| Crystal | Space group | Case | Theory | Remark | Computed band gap [eV] | experiment |
|---|---|---|---|---|---|---|
| SrLaZnSbO6 | F-43m | - | PBEsol+U | - | 2.55 | - |
| tetragonal strontium lead hafnium oxide SrPbHf2O6 | P4/mmm | - | optB88-vdW | - | 3.10 | - |
| hexagonal VMoS2Se2 | P-6m2 | keeping the WMoS2Se2 lattice | LDA | - | 0.00 | - |
| Sc2AlGa3N6 | Cm | at 1.5 GPa | optB88-vdW | - | 1.97 | - |
| orthorhombic sodium trisulfide (Na2S3) | Cmc2_1 | keeping the Na2Se3 lattice | PBE+D3(BJ) | - | 0.90 | - |
| cubic intermetallic NiSn | Pm-3m | keeping the NiAl lattice | PBE | - | 0.00 | - |
| zinc blende tin carbide | - | under 8 GPa pressure | HSE06 | - | 1.83 | - |
| FeB-type manganese monoboride | - | - | PBEsol | - | 0.00 | band gap = 0 eV (a metal, no gap) |
| tetragonal lead cadmium sulfide PbCdS2 | I4/mcm | keeping the PbZnS2 lattice | PBE | - | 0.00 | - |
| GeSb2Se2Te2 | R-3m | - | PBE | - | 0.00 | - |
| tetragonal Co6ZnGeC2 | P4/mmm | biaxial ε∥ = +1.6%, (001) plane | PBEsol | - | 0.00 | - |
| AlTaO4 | Cmmm | - | GW (G0W0 from PBEsol) | - | 3.56 | - |
| rhombohedral LaScBiAlO6 | R3 | - | PBEsol | - | 2.38 | - |
| 1T-tin diselenide | P-3m1 | uniaxial strain ∥ [0001]: -2.25% | HSE06 | - | 0.71 | unstrained SnSe2 (CdI2 type, P-3m1): band gap = 0.97 eV (single crystal, 300 K, indirect, forbidden transitions, optical absorption edge) |
| bismuth telluride (Bi2Te3) | - | two-dimensional (2D) nanosheet, uniaxial strain of +2% parallel to the shortest primitive vector | PBEsol | - | 0.86 | - |
| Sn3CGe2 | P3m1 | - | r2SCAN+SOC | - | 0.00 | - |
| Zn4SSe2Te | Pm | - | HSEsol | - | 1.91 | - |
| tetragonal intermetallic Mn2Pt3Ni3 | P4mm | uniaxial strain ∥ [100]: +1% | PBEsol | - | 0.00 | - |
| CuAu-ordered Ga2AsSb | P-4m2 | +4.5% uniaxial strain along [001] | PBE | - | 0.00 | unstrained GaAs0.5Sb0.5 (alloy, F-43m): band gap = 0.81 eV |
| monoclinic Ge4NF4Cl | Cm | - | r2SCAN+rVV10+SOC | - | 2.92 | - |
| yttrium chloride (YCl3) | - | two-dimensional (2D) nanosheet | PBE0@PBE | - | 7.54 | - |
| YSeH | P-6m2 | +0.5% biaxial strain in the (0001) plane | PBE0@PBE | - | 2.89 | - |
| monoclinic WGeSi | Cm | uniaxially strained by -4.5% along [010], zero transverse strain | r2SCAN | - | 0.00 | - |
| tetragonal calcium titanate (CaTiO3) | I4/mcm | keeping the SrTiO3 lattice | B3LYP | - | 3.93 | unstrained CaTiO3 (Pnma): band gap = 3.6 eV (approximate) |
| MgCuPCl | Pmm2 | - | LDA (VWN) | - | 0.00 | - |
| beta-Mg3As2 | P-3m1 | -1% biaxial strain in the (10-10) plane | HSE06@PBE | doubtful: the k-points may have missed a band edge, or a crossing of bands | 1.47 | unstrained Mg3As2 (cubic, Ia-3): band gap = 2.6 eV |
| magnesium copper chloride Mg3CuCl8 | - | two-dimensional (2D) nanosheet, isotropic in-plane strain of +1.6% | PBEsol | - | 0.00 | - |
| monoclinic SbGaSe2Te | Cm | ε_biax = +2% in the (100) plane, all other strains zero | PBE+D3(BJ) | - | 0.00 | - |
| orthorhombic WMoSSe3 | Pmn2_1 | - | GFN1-xTB (tight binding) | - | 0.91 | - |
| tetragonal strontium titanium zirconium oxide Sr2TiZrO6 | P4/mmm | keeping the Sr2HfZrO6 lattice | PBEsol | - | 1.60 | - |
| BN | P-6m2 | +4.5% biaxial strain in the (0001) plane, other dimensions held | rev-vdW-DF2 | - | 4.00 | unstrained BN (P-6m2): optical gap = 6.04 eV (deep-UV cryogenic micro-photoluminescence of the exciton) |
| luzonite-type InGa3As4 | - | ε_biax = +2.4% in the (001) plane, all other strains zero | PBE+D3 | - | 0.00 | In0.25Ga0.75As (alloy, F-43m): band gap = 1.18 eV (film, strained on GaAs, optical measurement) |